First-principles data

WPt8 in I4/mmm by PBEsol (remark: without LO-TO splitting) => highest-frequency Γ mode without LO–TO splitting 185 1/cm
Ti2VAlC2 in No. 156 by HSE03 => DOS within ~0.4 eV of EF 0.299 states/eV per atom
Sr2Mg5Ga3 in No. 38 by HSE12s (remark: doubtful: the cell and its end members may not have kept one structure) => ΔE_mix vs. I4/mmm SrGa4 and I4/mmm SrMg4 -92.51 meV per atom
Pd4AuSn in No. 12, +1.5% strain along [001], no Poisson relaxation by PBEsol => lowest ω_opt(Γ) (< 0 if imaginary) 96.52 1/cm
Ti5TaAl2C4 in No. 164 by PBEsol => formation enthalpy -0.83 eV/atom
SrCaN4 in C2 by r2SCAN => DOS within ~0.2 eV of EF 0.434 states/eV per atom
CoTe5 in No. 10, under an applied pressure of 1 GPa by PBEsol => DOS within ~0.2 eV of EF 0.594 states/eV per atom
PdAg in Fddd by r2SCAN => DOS within ~0.4 eV of EF 0.441 states/eV per atom
Au5Sn in No. 155 by LDA (VWN) => DOS within ~0.2 eV of EF 0.286 states/eV per atom
In4GaPSb4 in No. 160 by PET-MAD-S 1.6 (machine-learned potential) => cell volume per atom 31.8 A^3/atom
TiSnO4 in No. 119, (001) biaxial strain, ε∥ = +4.5%, ε⊥ = 0 by LDA => energy relative to the unstrained structure 58.72 meV per atom, average in-plane stress (σxx + σyy)/2 (tensile > 0) 15.32 GPa
Hf2V3Pt in R-3m, +1.5% uniaxial strain along [0001], other dimensions held by PBEsol (remark: without LO-TO splitting) => highest-frequency Γ mode without LO–TO splitting 320 1/cm
CsBaP in No. 129 by PET-OMat-S+D3(BJ) (machine-learned potential) => lowest ω_opt(Γ) (< 0 if imaginary) 38.56 1/cm
Ba4CaBi2O2 in No. 123 by r2SCAN => hole effective mass (harmonic mean over directions) 0.144 m0, highest zone-center phonon frequency of the computed cell 411.5 1/cm, ΔE_mix vs. P4/mmm Ba5Bi2O2 and P4/mmm Ca5Bi2O2 -13.11 meV per atom
β-molybdenum monoboride, (010) biaxial strain, ε∥ = +1%, ε⊥ = 0 by WC => calculated band gap 0.00 eV; vs experiment: unstrained MoB (β, Cmcm): band gap 0 eV (metallic, no gap)
MgAgAl in No. 63 by PBEsol => bulk modulus K 72 GPa
zinc orthostannate in No. 65 by SevenNet-0 (machine-learned potential) => formation enthalpy -1.52 eV/atom
Ag2GeSiTe4 in Fmm2 by PBEsol => lowest ω_opt(Γ) (< 0 if imaginary) 31.28 1/cm
Cd3HgSb4As4 in No. 160 by r2SCAN => DOS within ~0.4 eV of EF 0.371 states/eV per atom
NbCoIrSi2 in No. 119 by r²SCAN+rVV10 => DOS within ~0.2 eV of EF 0.402 states/eV per atom
Sc2AlN3 in Cmcm by PBEsol => hole effective mass (harmonic mean over directions) 0.397 m0, arithmetic mean of the Voigt and Reuss shear moduli 163.9 GPa, Hill-averaged Young's modulus 393.8 GPa, Voigt-Reuss-Hill Poisson ratio ν_VRH 0.202, polycrystalline longitudinal sound velocity 10.15 km/s
fluorite-type cobalt disilicide in No. 225, +1% biaxial strain parallel to (110) by r2SCAN => cell volume per atom 12.7 A^3/atom; vs experiment: unstrained CoSi2 (Fm-3m): volume 12.87 Å³/atom (diffraction)
SrCaS6 in No. 81 by PET-OMat-S (machine-learned potential) => cell volume per atom 21.8 A^3/atom
Ti2TaSb in No. 123 by MS-PBEl (remark: doubtful: it includes the strain energy of another functional's geometry) => formation enthalpy -0.36 eV/atom